PBE+U run on Y2NiO4 in Cmce finished: maximum spin magnetic moment on a single atom = 1.720 μ_B
DFT-r2SCAN run on UV2O6 in C2/m finished: maximum spin magnetic moment on a single atom = 1.403 μ_B
mBEEF run on BaSrFeSbO6 in F-43m finished: maximum spin magnetic moment on a single atom = 4.126 μ_B
HSE06+D3(BJ) run on C2CuN2Se2 in C2/m, 1 GPa (remark: doubtful) finished: maximum spin magnetic moment on a single atom = 0.382 μ_B
SOGGA run on Tl2NiSnTe4 in I-42m finished: maximum spin magnetic moment on a single atom = 0.936 μ_B
DFT-HSE06 run on In2CuMnS4 in Pmm2 finished: maximum spin magnetic moment on a single atom = 4.323 μ_B
DFT-HSE06 run on USn3 in P4/mmm, +4.5% biaxial strain in the (110) plane (remark: doubtful: the result may have an error that comes from the set-up or the analysis) finished: maximum spin magnetic moment on a single atom = 2.565 μ_B
DFT-HSE06 run on Sc2CoVO6 in R3 (remark: doubtful) finished: maximum spin magnetic moment on a single atom = 2.694 μ_B
DD-PBE0 run on Na2MnSnS4 in I-4 finished: maximum spin magnetic moment on a single atom = 4.333 μ_B, median optical transition energy = 7.039 eV
AM05+SOC run on CuSiO3 in Pmma, -1.6% biaxial strain in the (001) plane (remark: not the ground state) finished: maximum spin magnetic moment on a single atom = 0.624 μ_B, maximum absolute site-resolved orbital moment m_orb = 0.065 μ_B
TASK run on CdNiO2 in Pmmm finished: maximum spin magnetic moment on a single atom = 1.643 μ_B
PBEsol+SOC run on KNiSbBr2Cl4 in C2 finished: maximum spin magnetic moment on a single atom = 1.431 μ_B, maximum absolute site-resolved orbital moment m_orb = 0.133 μ_B
RS-DDH run on CsK2MnSe4 in I-42m finished: maximum spin magnetic moment on a single atom = 3.040 μ_B
DFT-r2SCAN run on FeB in Pnma, ↑↓↑↓ spin order finished: maximum spin magnetic moment on a single atom = 1.847 μ_B; vs measured: FeB (Pnma): ordered moment = 1.1 μB (for Fe, 4 K, magnetisation)
HSE12s run on SrFeCr2O8 in P-3m1, +2% uniaxial strain along [11-20], other dimensions held finished: maximum spin magnetic moment on a single atom = 4.260 μ_B
DFT-HSE06 run on CrSn2TaO8 in Immm finished: maximum spin magnetic moment on a single atom = 2.602 μ_B
DFT-HSE06 run on cubic perovskite BaNpO3 finished: maximum spin magnetic moment on a single atom = 2.586 μ_B
DFT-HSE06 run on BaIrGeO6 in P312 finished: maximum spin magnetic moment on a single atom = 1.585 μ_B
DFT-HSE06 run on Ca2CrO4 in I4/mmm, ferromagnetic (110) sheets with alternating magnetization finished: maximum spin magnetic moment on a single atom = 1.870 μ_B
HSE12 run on FeIn2S4 in I-4 finished: maximum spin magnetic moment on a single atom = 3.523 μ_B
DFT-r2SCAN run on Sr2RuMnO6 in P4/mbm finished: maximum spin magnetic moment on a single atom = 3.186 μ_B
DFT-HSE06 run on CuFeS2 in I-4, +1.5% strain applied along the [001] axis (remark: doubtful: the cell may not be fully relaxed) finished: maximum spin magnetic moment on a single atom = 3.614 μ_B; vs measured: unstrained CuFeS2 (chalcopyrite, tetragonal, I-42d): ordered moment = 3.85 μB (for Fe, powder neutron diffraction)
DFT (LDA) run on Na2Fe2OSe2 in I4/mmm, ↑↑↓↓ spin order finished: maximum spin magnetic moment on a single atom = 2.261 μ_B; vs measured: Na2Fe2OSe2 (I4/mmm): ordered moment = 3 μB (powder, for Fe, 57Fe Mössbauer hyperfine field extrapolated to 0 K)
DFT-HSE06 run on KRhF6 in R-3, +2% biaxial strain in the (10-10) plane finished: maximum spin magnetic moment on a single atom = 1.360 μ_B